r2SCAN meta-GGA predicts that Pb3MgSe4 (space group R-3m) (uniaxially strained by -1.5% along [1-100]) has a lattice constant a of 4.189 angstrom, a c of 42.32 angstrom, a mass density of 7.380 g/cc, an average nearest-neighbor distance ⟨dNN⟩ of 2.951 angstrom, a d_min(Pb–first shell) of 3.043 angstrom and a maximum first-shell Pb–neighbour separation r_max of 3.092 angstrom. r2SCAN+rVV10 predicts that Al2B3N3P2 (space group R3m) has a mass density of 3.102 g/cc, an average nearest-neighbor distance ⟨dNN⟩ of 1.751 angstrom, a lattice constant a of 2.826 angstrom, a c of 44.21 angstrom and a mean first-shell distance at the Al site of 1.849 angstrom. M05-2X predicts that sulfur (S) (space group P2_1/c) has a theoretical E_gap of 6.02 eV. When S (Fddd) is measured, the band gap is 2.6 eV (300 K). AM05 gives Ti6PdIn (space group Pm-3) (pressure: 1.5 GPa) an average volume per atom of 16.2 Å3/atom. SevenNet-l3i5 (machine-learned potential) gives Zr5Ru4Co (space group P4/mmm) a bulk modulus of 174 GPa. HSE06+D3(BJ) predicts that C14H6Br2O2 (space group P-1) (pressure: 6 GPa) (remark: doubtful) has an electron effective mass m* of 1.71 mₑ. vdW-DF-C09 gives Cd6Se5Te (space group P-3m1) a density of states N(E) averaged over approximately EF ± 0.4 eV of 0.239 states/eV per atom. r2SCAN meta-GGA predicts that zircon-type hafnium silicate (under biaxial strain of +1% in the (001) plane) has an E_strained − E_unstrained of 2.542 meV per atom and a direction-averaged in-plane stress σip (positive for tension) of 4.122 GPa. DFT-LDA gives Zr2SC MAX phase a theoretical E_gap of 0.00 eV. In experiments on it, the band gap is 0 eV (211 MAX phase, hexagonal, metallic, no gap). r2SCAN meta-GGA gives Y2CN2O2 (space group P-3m1) an E_form of -2.47 eV atom⁻¹. TPSS gives InGa2Sb3N6 (space group Amm2) a theoretical E_gap of 0.00 eV. GGA-PBEsol gives Y6Al3O2 (space group I4/mmm) a density of states N(E) averaged over approximately EF ± 0.4 eV of 0.567 states/eV per atom, a VRH shear modulus G of 28.15 GPa, a Young's modulus (Voigt–Reuss–Hill average) of 74.53 GPa, an elastic constant C11 of 119.3 GPa, an elastic constant C12 of 56.46 GPa and an elastic constant C13 of 46.93 GPa. GGA-PBEsol gives Na2H4ScO4Cl (space group P4/nmm) an elastic constant C33 of 37.93 GPa, an elastic constant C44 of 20.31 GPa, a Hill-averaged Poisson ratio of 0.318, a longitudinal wave velocity of the polycrystalline aggregate of 4.761 km/s, a polycrystalline shear wave velocity of 2.459 km/s and a θD from elastic constants of 349.7 K. LDA+SOC gives cesium uranate (Cs2UO4) (space group I4/mmm) an average volume per atom of 19.3 Å3/atom. GW (G₀W₀@HSE06) gives LaSeO (space group Cmce) (using the LaSO cell parameters) a strong optical absorption onset E_onset at 10 μm⁻¹ of 3.415 eV, an optical reflectivity at a wavelength of 589 nm of 20.03 %, a refractive index at 589 nm of 2.620, an optical extinction coefficient at a wavelength of 589 nm of 0.000, a refractive index at 193 nm of 2.417 and an optical extinction coefficient at a wavelength of 193 nm of 1.026. DFT-LDA gives Mn8Co10NiPd (space group I4/mmm) a net magnetization of 1.60 μ_B/atom.